Boltzmann equation in the hybrid HSE06 predicts that M-fergusonite DyTaO$_4$ has a fractional contribution of the wave-like channel to κ$_{ph}$ at T = 300 K (BTE, HSE06 force constants) of 6.65 %, a ratio of maximum to minimum directional lattice thermal conductivity at 300 K from the Boltzmann transport equation with HSE06 of 1.60, a lowest principal lattice thermal conductivity κ$_{lat}$ at T = 300 K with the HSE06 hybrid functional of 4.24 W m⁻¹ K⁻¹, an average phonon linewidth as a percentage of frequency at 300 K from a BTE calculation at the HSE06 level of 2.20 % and a direction-averaged lattice thermal conductivity κ$_{lat}$ at 300 K from the HSE06 phonon BTE of 5.66 W m⁻¹ K⁻¹.

Boltzmann equation in the hybrid HSE06 gives monoclinic Y$_4$Ga$_2$O (P2$_1$/m) a fractional contribution of the wave-like channel to κ$_{ph}$ at T = 300 K (BTE, HSE06 force constants) of 5.70 % and an average phonon linewidth as a percentage of frequency at 300 K from a BTE calculation at the HSE06 level of 1.53 %.

Boltzmann equation in the hybrid HSE06 gives LaYO2(O2) (Cm) a fractional contribution of the wave-like channel to κ$_{ph}$ at T = 300 K (BTE, HSE06 force constants) of 2.71 %, a ratio of maximum to minimum directional lattice thermal conductivity at 300 K from the Boltzmann transport equation with HSE06 of 1.38, a HSE06 Boltzmann-transport lattice thermal conductivity κ$_l$ along the poorest-conducting direction at 300 K of 5.99 W m⁻¹ K⁻¹, an average phonon linewidth as a percentage of frequency at 300 K from a BTE calculation at the HSE06 level of 2.14 % and an orientation-averaged phonon thermal conductivity at 300 K calculated with the HSE06 hybrid functional of 7.4 W m⁻¹ K⁻¹.

Boltzmann equation in the hybrid HSE06 gives trigonal Rb$_2$Sc$_4$O$_7$ (P$\bar{3}$1m) a fractional contribution of the wave-like channel to κ$_{ph}$ at T = 300 K (BTE, HSE06 force constants) of 14.20 %, a ratio of maximum to minimum directional lattice thermal conductivity at 300 K from the Boltzmann transport equation with HSE06 of 1.04, a lowest principal lattice thermal conductivity κ$_{lat}$ at T = 300 K with the HSE06 hybrid functional of 2.99 W m⁻¹ K⁻¹, an average phonon linewidth as a percentage of frequency at 300 K from a BTE calculation at the HSE06 level of 2.76 % and a direction-averaged lattice thermal conductivity κ$_{lat}$ at 300 K from the HSE06 phonon BTE of 3.08 W m⁻¹ K⁻¹.

Boltzmann equation in the hybrid HSE06+D3 gives monoclinic Sn$_5$Se$_7$ (C2/m) (remark: relaxed again to a volume 9% smaller than its try's) a fractional contribution of the wave-like channel to κ$_{ph}$ at T = 300 K (BTE, HSE06 force constants) of 19.53 % and an average phonon linewidth as a percentage of frequency at 300 K from a BTE calculation at the HSE06 level of 3.91 %.

Boltzmann equation in the hybrid HSE06 gives orthorhombic MgSnN$_2$ a fractional contribution of the wave-like channel to κ$_{ph}$ at T = 300 K (BTE, HSE06 force constants) of 0.21 %, a ratio of maximum to minimum directional lattice thermal conductivity at 300 K from the Boltzmann transport equation with HSE06 of 1.05, a HSE06 Boltzmann-transport lattice thermal conductivity κ$_l$ along the poorest-conducting direction at 300 K of 45.35 W m⁻¹ K⁻¹, an average phonon linewidth as a percentage of frequency at 300 K from a BTE calculation at the HSE06 level of 0.36 % and an orientation-averaged phonon thermal conductivity at 300 K calculated with the HSE06 hybrid functional of 46.1 W m⁻¹ K⁻¹.

Boltzmann equation in the hybrid HSE06 predicts that Lu2(CN2)3 (R-3c) has a fractional contribution of the wave-like channel to κ$_{ph}$ at T = 300 K (BTE, HSE06 force constants) of 7.72 %, a ratio of maximum to minimum directional lattice thermal conductivity at 300 K from the Boltzmann transport equation with HSE06 of 1.65, a HSE06 Boltzmann-transport lattice thermal conductivity κ$_l$ along the poorest-conducting direction at 300 K of 3.34 W m⁻¹ K⁻¹, an average phonon linewidth as a percentage of frequency at 300 K from a BTE calculation at the HSE06 level of 2.41 %, a direction-averaged lattice thermal conductivity κ$_{lat}$ at 300 K from the HSE06 phonon BTE of 4.07 W m⁻¹ K⁻¹ and a directionally averaged HSE06 κ$_L$ at 300 K with 20 nm grains of 1.97 W m⁻¹ K⁻¹.

Boltzmann equation in the hybrid HSE06 gives NaZn2AlS4 (I-42m) a fractional contribution of the wave-like channel to κ$_{ph}$ at T = 300 K (BTE, HSE06 force constants) of 2.78 %, a κ$_L$,max/κ$_L$,min (HSE06, 300 K) of 1.12, a lowest principal lattice thermal conductivity κ$_{lat}$ at T = 300 K with the HSE06 hybrid functional of 6.01 W m⁻¹ K⁻¹, a mean relative phonon linewidth at 300 K (HSE06) of 1.8 % and a direction-averaged lattice thermal conductivity κ$_{lat}$ at 300 K from the HSE06 phonon BTE of 6.50 W m⁻¹ K⁻¹.

Boltzmann equation in the hybrid HSE06 predicts that cubic Sr$_2$Ta$_2$O$_7$ (Fd$\bar{3}$m) has a fractional contribution of the wave-like channel to κ$_{ph}$ at T = 300 K (BTE, HSE06 force constants) of 13.03 %, a ratio of maximum to minimum directional lattice thermal conductivity at 300 K from the Boltzmann transport equation with HSE06 of 1.00, a HSE06 Boltzmann-transport lattice thermal conductivity κ$_l$ along the poorest-conducting direction at 300 K of 4.74 W m⁻¹ K⁻¹, an average phonon linewidth as a percentage of frequency at 300 K from a BTE calculation at the HSE06 level of 2.63 % and an orientation-averaged phonon thermal conductivity at 300 K calculated with the HSE06 hybrid functional of 4.74 W m⁻¹ K⁻¹.

Boltzmann equation in the hybrid HSE06 predicts that ZnMnF6 (R-3) has a fractional contribution of the wave-like channel to κ$_{ph}$ at T = 300 K (BTE, HSE06 force constants) of 8.46 % and an average phonon linewidth as a percentage of frequency at 300 K from a BTE calculation at the HSE06 level of 3.61 %.

Boltzmann equation in the hybrid HSE06 gives tetragonal Ga$_2$AlP$_3$ (I$\bar{4}$m2) a fractional contribution of the wave-like channel to κ$_{ph}$ at T = 300 K (BTE, HSE06 force constants) of 0.15 %, a ratio of maximum to minimum directional lattice thermal conductivity at 300 K from the Boltzmann transport equation with HSE06 of 1.37, a HSE06 Boltzmann-transport lattice thermal conductivity κ$_l$ along the poorest-conducting direction at 300 K of 40.60 W m⁻¹ K⁻¹, an average phonon linewidth as a percentage of frequency at 300 K from a BTE calculation at the HSE06 level of 0.48 % and an orientation-averaged phonon thermal conductivity at 300 K calculated with the HSE06 hybrid functional of 50.7 W m⁻¹ K⁻¹.

Boltzmann equation in the hybrid HSE06 predicts that Cu2In2Se3S (C2) has a fractional contribution of the wave-like channel to κ$_{ph}$ at T = 300 K (BTE, HSE06 force constants) of 1.87 %, a ratio of maximum to minimum directional lattice thermal conductivity at 300 K from the Boltzmann transport equation with HSE06 of 1.12, a HSE06 Boltzmann-transport lattice thermal conductivity κ$_l$ along the poorest-conducting direction at 300 K of 5.26 W m⁻¹ K⁻¹, an average phonon linewidth as a percentage of frequency at 300 K from a BTE calculation at the HSE06 level of 3.09 % and an orientation-averaged phonon thermal conductivity at 300 K calculated with the HSE06 hybrid functional of 5.52 W m⁻¹ K⁻¹.

Boltzmann equation in the hybrid HSE06 gives ZnIn2SnO6 (R3) a fractional contribution of the wave-like channel to κ$_{ph}$ at T = 300 K (BTE, HSE06 force constants) of 5.24 %, a ratio of maximum to minimum directional lattice thermal conductivity at 300 K from the Boltzmann transport equation with HSE06 of 1.09, a HSE06 Boltzmann-transport lattice thermal conductivity κ$_l$ along the poorest-conducting direction at 300 K of 5.83 W m⁻¹ K⁻¹, a mean relative phonon linewidth at 300 K (HSE06) of 2.2 % and a direction-averaged lattice thermal conductivity κ$_{lat}$ at 300 K from the HSE06 phonon BTE of 6.20 W m⁻¹ K⁻¹.

Boltzmann equation in the hybrid HSE06 gives monoclinic Na$_2$Ti$_6$O$_{13}$ (C2/m) a fractional contribution of the wave-like channel to κ$_{ph}$ at T = 300 K (BTE, HSE06 force constants) of 40.00 %, a ratio of maximum to minimum directional lattice thermal conductivity at 300 K from the Boltzmann transport equation with HSE06 of 2.03, a lowest principal lattice thermal conductivity κ$_{lat}$ at T = 300 K with the HSE06 hybrid functional of 1.30 W m⁻¹ K⁻¹, an average phonon linewidth as a percentage of frequency at 300 K from a BTE calculation at the HSE06 level of 6.90 % and a direction-averaged lattice thermal conductivity κ$_{lat}$ at 300 K from the HSE06 phonon BTE of 2.16 W m⁻¹ K⁻¹.

Boltzmann equation in the hybrid HSE06 gives monoclinic CaTiF$_5$ (C2/c) a fractional contribution of the wave-like channel to κ$_{ph}$ at T = 300 K (BTE, HSE06 force constants) of 20.25 % and an average phonon linewidth as a percentage of frequency at 300 K from a BTE calculation at the HSE06 level of 4.70 %.

Boltzmann equation in the hybrid HSE06 predicts that orthorhombic Al$_4$CO$_4$ (Cmc2$_1$) has a fractional contribution of the wave-like channel to κ$_{ph}$ at T = 300 K (BTE, HSE06 force constants) of 0.50 %, a ratio of maximum to minimum directional lattice thermal conductivity at 300 K from the Boltzmann transport equation with HSE06 of 1.60, a HSE06 Boltzmann-transport lattice thermal conductivity κ$_l$ along the poorest-conducting direction at 300 K of 37.91 W m⁻¹ K⁻¹, an average phonon linewidth as a percentage of frequency at 300 K from a BTE calculation at the HSE06 level of 0.39 % and an orientation-averaged phonon thermal conductivity at 300 K calculated with the HSE06 hybrid functional of 48.55 W m⁻¹ K⁻¹.

Boltzmann equation in the hybrid HSE06 predicts that Tm2MoO6 (C2/c) has a fractional contribution of the wave-like channel to κ$_{ph}$ at T = 300 K (BTE, HSE06 force constants) of 22.82 %, a κ$_L$,max/κ$_L$,min (HSE06, 300 K) of 1.45, a lowest principal lattice thermal conductivity κ$_{lat}$ at T = 300 K with the HSE06 hybrid functional of 2.08 W m⁻¹ K⁻¹, a mean relative phonon linewidth at 300 K (HSE06) of 2.6 % and a direction-averaged lattice thermal conductivity κ$_{lat}$ at 300 K from the HSE06 phonon BTE of 2.47 W m⁻¹ K⁻¹.

Boltzmann equation in the hybrid HSE06 gives Cu2CdSiS4 (Pmn21) a fractional contribution of the wave-like channel to κ$_{ph}$ at T = 300 K (BTE, HSE06 force constants) of 3.30 %, a ratio of maximum to minimum directional lattice thermal conductivity at 300 K from the Boltzmann transport equation with HSE06 of 1.33, a lowest principal lattice thermal conductivity κ$_{lat}$ at T = 300 K with the HSE06 hybrid functional of 3.38 W m⁻¹ K⁻¹, an average phonon linewidth as a percentage of frequency at 300 K from a BTE calculation at the HSE06 level of 3.37 % and a direction-averaged lattice thermal conductivity κ$_{lat}$ at 300 K from the HSE06 phonon BTE of 4.04 W m⁻¹ K⁻¹.

Boltzmann equation in the hybrid HSE06 predicts that magnesite (MgCO3) (R-3c) has a fractional contribution of the wave-like channel to κ$_{ph}$ at T = 300 K (BTE, HSE06 force constants) of 2.24 %, a ratio of maximum to minimum directional lattice thermal conductivity at 300 K from the Boltzmann transport equation with HSE06 of 1.02, a HSE06 Boltzmann-transport lattice thermal conductivity κ$_l$ along the poorest-conducting direction at 300 K of 14.97 W m⁻¹ K⁻¹, an average phonon linewidth as a percentage of frequency at 300 K from a BTE calculation at the HSE06 level of 0.91 % and an orientation-averaged phonon thermal conductivity at 300 K calculated with the HSE06 hybrid functional of 15.2 W m⁻¹ K⁻¹. Experimentally, it has a thermal conductivity of 5.83 W/(m K) (magnesite).

Boltzmann equation in the hybrid HSE06 gives wurtz-stannite Cu$_2$MgSiS$_4$ a fractional contribution of the wave-like channel to κ$_{ph}$ at T = 300 K (BTE, HSE06 force constants) of 4.23 %, a ratio of maximum to minimum directional lattice thermal conductivity at 300 K from the Boltzmann transport equation with HSE06 of 1.27, a HSE06 Boltzmann-transport lattice thermal conductivity κ$_l$ along the poorest-conducting direction at 300 K of 3.70 W m⁻¹ K⁻¹, an average phonon linewidth as a percentage of frequency at 300 K from a BTE calculation at the HSE06 level of 3.00 % and an orientation-averaged phonon thermal conductivity at 300 K calculated with the HSE06 hybrid functional of 4.29 W m⁻¹ K⁻¹.

Boltzmann equation in the hybrid HSE06 predicts that chalcopyrite CuGaS2 (I-42d) has a fractional contribution of the wave-like channel to κ$_{ph}$ at T = 300 K (BTE, HSE06 force constants) of 2.00 %, a ratio of maximum to minimum directional lattice thermal conductivity at 300 K from the Boltzmann transport equation with HSE06 of 1.13, a HSE06 Boltzmann-transport lattice thermal conductivity κ$_l$ along the poorest-conducting direction at 300 K of 8.99 W m⁻¹ K⁻¹, an average phonon linewidth as a percentage of frequency at 300 K from a BTE calculation at the HSE06 level of 3.30 % and an orientation-averaged phonon thermal conductivity at 300 K calculated with the HSE06 hybrid functional of 9.39 W m⁻¹ K⁻¹. Experiment gives CuGaS2 (I-42d) a thermal conductivity of 9.3 W/(m K) (295 K).

Boltzmann equation in the hybrid HSE06 predicts that CrGeSbO6 (P42nm) has a fractional contribution of the wave-like channel to κ$_{ph}$ at T = 300 K (BTE, HSE06 force constants) of 1.01 % and an average phonon linewidth as a percentage of frequency at 300 K from a BTE calculation at the HSE06 level of 0.68 %.

Boltzmann equation in the hybrid HSE06 predicts that TbGa3(BO3)4 (R32) has a fractional contribution of the wave-like channel to κ$_{ph}$ at T = 300 K (BTE, HSE06 force constants) of 11.18 %, a ratio of maximum to minimum directional lattice thermal conductivity at 300 K from the Boltzmann transport equation with HSE06 of 1.41, a HSE06 Boltzmann-transport lattice thermal conductivity κ$_l$ along the poorest-conducting direction at 300 K of 4.13 W m⁻¹ K⁻¹, an average phonon linewidth as a percentage of frequency at 300 K from a BTE calculation at the HSE06 level of 1.84 % and an orientation-averaged phonon thermal conductivity at 300 K calculated with the HSE06 hybrid functional of 4.7 W m⁻¹ K⁻¹.

Boltzmann equation in the hybrid HSE06 predicts that NaCuHfSe3 (Pnma) has a fractional contribution of the wave-like channel to κ$_{ph}$ at T = 300 K (BTE, HSE06 force constants) of 13.00 %, an average phonon linewidth as a percentage of frequency at 300 K from a BTE calculation at the HSE06 level of 4.90 % and an orientation-averaged phonon thermal conductivity at 300 K calculated with the HSE06 hybrid functional of 1.26 W m⁻¹ K⁻¹.